Computed values

Pd6Al5 [P-1], no spin; r²SCAN; volume per atom 14.9 Å3/atom
dititanium trisulfide (Ti2S3) [C2/m, #12]; r²SCAN+rVV10; volume per atom 17.2 Å3/atom
SrPt2As2 [P2_1/c, #14]; r²SCAN+rVV10; volume per atom 19.7 Å3/atom
cubic trizinc dinitride; r²SCAN; volume per atom 11.5 Å3/atom
Ni2B [I4/mcm]; GGA-PBEsol; volume per atom 8.5 Å3/atom [experiment: volume 8.82 Å³/atom (diffraction)]
RuTaO4 [Cmmm, #65]; r²SCAN; volume per atom 11.3 Å3/atom
Hf3Pd2In3 [P-62m, #189]; r²SCAN; volume per atom 20.0 Å3/atom
Ag2ZrTe3 [C2/m]; r²SCAN+rVV10; volume per atom 27.8 Å3/atom
Bi7Cd16GaSb8O48 [R3, #146]; r²SCANh; volume per atom 13.4 Å3/atom
Hf3Te4 [C2/m, #12]; r²SCAN+rVV10; volume per atom 26.2 Å3/atom
AlTi15O32 [P-4m2, #115]; r²SCANh; volume per atom 11.2 Å3/atom
Ta2Te3 [C2/m, #12]; r²SCAN+D4; volume per atom 26.8 Å3/atom [experiment: volume 25.83 Å³/atom (diffraction)]
Ba2AgScO4 [P4/mmm, #123]; r²SCAN; volume per atom 17.9 Å3/atom
Ti4CO5 [C2, #5]; r²SCAN; volume per atom 10.5 Å3/atom
TlSc4S3 [P6_3/mmc, #194]; r²SCAN; volume per atom 19.4 Å3/atom
Ba2GeN [Pnma]; r²SCAN+rVV10; volume per atom 27.5 Å3/atom
Cu2ZnSnTe3Se [Cm, #8]; r²SCAN; volume per atom 27.2 Å3/atom
aluminium monotelluride (AlTe) [P6_3/mmc, #194], spin polarisation off; r²SCAN+rVV10; volume per atom 31.4 Å3/atom
RaSrNb4N8 [P-31m, #162]; r²SCAN; volume per atom 17.2 Å3/atom
MnGaAl3 [Imma, #74]; r²SCAN; volume per atom 15.8 Å3/atom
Cu2TiTe3 [C2/m, #12]; r²SCAN+rVV10; volume per atom 23.2 Å3/atom [experiment: volume 23.34 Å³/atom (diffraction)]
LiHfSe2 [P-3m1, #164]; r²SCAN; volume per atom 19.8 Å3/atom
NbWO5 [C2/c, #15]; HSEsol; volume per atom 11.9 Å3/atom
Nb8W2Mo [C2/m, #12]; r²SCAN; volume per atom 17.3 Å3/atom